We ran LDA (VWN) on a sheet of BP (space group P63/mmc, hexagonal) (2 layers) and found that its computed smallest direct gap is 0.364 eV. In the lab, BP (F-43m) shows a smallest direct gap of 4.25 eV (film, photo- and electroreflectance).
We ran vdW-DF2 on a sheet of ordered W0.5Mo0.5O3 (space group Pmn21, orthorhombic) (1 layer) and found that its computed smallest direct gap is 2.023 eV.
We ran DFT (PBEsol) on the (100) surface plane of LaSbTe (space group P4/nmm, tetragonal) (4.4 Å film) (remark: doubtful: the gap is so narrow that the bands may be crossed or inverted) and found that its computed smallest direct gap is 0.146 eV.
We ran DFT-LDA on a sheet of GeS2 (space group P42/nmc, tetragonal) (3 layers) and found that its computed smallest direct gap is 1.226 eV.
When the (010) surface of MgGeP2 (space group Pna21) (12.2 Å film) is calculated with HSE06 hybrid DFT, the computed smallest direct gap is 2.420 eV. Experimentally, bulk MgGeP2 (sphalerite, F-43m) has a band gap of 2.0 eV.
We ran DFT-LDA on the (010) surface plane of ordered Sr0.5Ca0.5H2 (space group Pmc21, orthorhombic) (13.9 Å film) and found that its computed smallest direct gap is 2.691 eV.
When the (11-20) surface plane of wurtzite SiC (12.3 Å film, hydrogen-capped) is calculated with DFT-LDA, the computed smallest direct gap is 2.534 eV. Experimentally, bulk SiC (3C, F-43m) has a smallest direct gap of 6.0 eV (298 K).
When the (010) surface plane of ordered Sn0.5Si0.5O2 (space group Cmmm, orthorhombic) (9.7 Å film) is calculated with LAK, the computed smallest direct gap is 2.064 eV.
When the (010) surface of SiGe (space group Imm2) (17.8 Å film, hydrogen-capped) is calculated with HSE03, the computed smallest direct gap is 1.363 eV.
When the (10-10) surface plane of wurtzite ZnSe (3.4 Å film) is calculated with HSE06@PBE, the computed smallest direct gap is 3.301 eV. In the lab, bulk ZnSe (wurtzite, P63mc) shows a band gap of 2.8 eV (0 K, direct).
When the (100) surface plane of rutile-type SiO2 (6.4 Å film) is calculated with HSE06@PBE, the computed smallest direct gap is 6.500 eV. Measurements on bulk SiO2 (P42/mnm) find an optical gap of 8.75 eV (single crystal, 290 K, optical absorption threshold).
We ran HSE06@PBE on MgCd2Cl6 (space group P-31m, trigonal) and found that its computed smallest direct gap is 5.257 eV.